Calculated properties

crystal  space group  system  functional  result  measured
Bi-V  -  -  DFT (LDA)  density of states within about 0.2 eV of the Fermi energy 0.629 states/eV per atom; Fermi velocity averaged over the Fermi surface 14.05 10⁵ m/s; energy difference ΔE with respect to the R-3m phase 109.6 meV/atom  -
Ag6CTe  P-6m2  -  LAK  density of states within about 0.2 eV of the Fermi energy 0.232 states/eV per atom  -
TiNbGa2  Pmmm  -1.5% biaxial strain in the (001) plane  SCAN  density of states within about 0.2 eV of the Fermi energy 0.417 states/eV per atom; Fermi velocity averaged over the Fermi surface 5.396 10⁵ m/s; strain energy per atom 6.738 meV/atom; mean biaxial stress (tension positive) -4.897 GPa  -
Sb1 Se4 V1  P-6m2  biaxially strained by +3% in the (11-20) plane, cell otherwise fixed  PBE+D3(BJ)  density of states within about 0.2 eV of the Fermi energy 0.385 states/eV per atom; spin polarization around the Fermi energy -1.87 %; maximum site-projected spin moment 1.030 Bohr magnetons; strain energy per atom 9.728 meV/atom; mean biaxial stress (tension positive) 2.229 GPa  -
Al1 Ga1 Ti2  Pmmm  biaxially strained by +2% in the (001) plane, cell otherwise fixed  DFT-PBEsol  density of states within about 0.2 eV of the Fermi energy 0.872 states/eV per atom  -
Se4 Sn1 Zr1  -  ultrathin sheet, biaxial strain ε_∥ = +1.6%  DFT (r2SCAN)  density of states within about 0.2 eV of the Fermi energy 0.140 states/eV per atom  -
La2 Sb1  I4/mmm  +1.6% (001) biaxial strain  DFT-PBE  density of states within about 0.2 eV of the Fermi energy 1.344 states/eV per atom; strain energy per atom 4.885 meV/atom; mean biaxial stress (tension positive) 1.392 GPa  -
Ir1 Pt1 Si2  Pmn21  +1% (001) biaxial strain  DFT (LDA)  density of states within about 0.2 eV of the Fermi energy 0.132 states/eV per atom; strain energy per atom 3.356 meV/atom; mean biaxial stress (tension positive) 3.747 GPa  -
Mo1 N3 Ta1 W1  P3m1  -  DFT-PBEsol  density of states within about 0.2 eV of the Fermi energy 0.473 states/eV per atom; unscreened plasma energy averaged over polarisation directions 5.564 eV; intraband plasma energy for polarisation parallel to the basal plane 5.820 eV; Drude ħω_p (c-axis component) 5.012 eV; ρ_0λ averaged over transport directions 8.396 10⁻¹⁶ Ω m²; resistivity–mean free path product in the basal plane 7.718 10⁻¹⁶ Ω m²  -
LaZn2  Imma  +0.8% biaxial strain in the (001) plane  DFT (r2SCAN)  density of states within about 0.2 eV of the Fermi energy 0.792 states/eV per atom; strain energy per atom 0.612 meV/atom; mean biaxial stress (tension positive) 0.684 GPa  -
delta-HfN  -  -  RPBE  density of states within about 0.2 eV of the Fermi energy 0.312 states/eV per atom; Fermi velocity averaged over the Fermi surface 10.73 10⁵ m/s; Hill shear modulus 149.7 GPa; Young's modulus E in the Hill approximation 377.1 GPa; c11 551.3 GPa; c12 116.7 GPa  shear modulus = 174 GPa (rock salt), Young's modulus = 411 GPa (rock salt), C11 = 679 GPa (rock salt), C12 = 119 GPa (295 K, neutron scattering)
Cd1 N2 Ti2  P4mm  under 10 GPa  PW91  density of states within about 0.2 eV of the Fermi energy 0.431 states/eV per atom  -